Compound; Space group; System; Functional; Cell volume per atom [Å3/atom]; measured
trigonal TaMn3Ge2C2; P3m1; -; BEEF-vdW; 12; -
Si5Sn; I-4m2; -; vdW-DF3-opt2; 22; -
tetragonal cupric oxide (CuO); P4_2/mmc; -; BLYP; 12; CuO (C2/c): volume 10.11 Å³/atom (diffraction)
orthorhombic HfNbGe2 (hafnium niobium germanide); Imm2; -; DFT-LDA; 18; -
tetragonal Pd7In intermetallic; I4/mmm; -; GGA-PBEsol; 15; -
tetragonal MnZn3Te4 (manganese zinc telluride); P-42m; -; HSE; 30; -
Sr2HfZrP4; P2/m; -; HSE; 23; -
trigonal MgLuNi2P2 (magnesium lutetium nickel phosphide); P-3m1; -; r2SCAN+rVV10; 15; -
FrGe2F5; I4/mmm; -; GGA-PBEsol; 17; -
Ba4SbCl5; Immm; -; BLYP; 41; -
cubic silicon nitride; -; -; MS1; 8; Si3N4 (P63/m): volume 10.39 Å³/atom (200 K, diffraction)
tetragonal ordered Cs0.5Rb0.5MgAs; P4mm; -; PET-MAD-S 1.6 (machine-learned potential); 30; -
cubic strontium hexafluorogermanate (SrGeF6); Fm-3m; -; r2SCAN+SOC; 19; -
wurtzite BeSe; P63mc; -; rev-vdW-DF2; 17; -
NiAs-type IrSb; -; -; r²SCAN; 20; -
trigonal Nb3Co2Cu intermetallic; P-3m1; +1% [11-20] uniaxial strain; GGA-PBEsol; 14; -
Ag2HgSiSeTe3; Cm; -; PET-OMat-S (machine-learned potential); 31; -
tetragonal V2Pt3 intermetallic; I4/mmm; -; AM05; 14; -
3C-BaOsO3; -; 16 GPa; r²SCAN; 12; -
tetragonal ScNiRhSi2 (scandium nickel rhodium silicide); I-4m2; -; AM05; 14; -
orthorhombic ordered In0.5Al0.5P0.5As0.5; Pmm2; +3% (001) biaxial strain; r²SCAN; 25; -
tetragonal PtAuAgZn intermetallic; P4mm; -; GGA-PBEsol; 15; -
tetragonal TaCuGe (tantalum copper germanide); P4/nmm; -; SevenNet-l3i5 (machine-learned potential); 15; -
TiCu7; Fm-3m; -; SevenNet-l3i5 (machine-learned potential); 12; -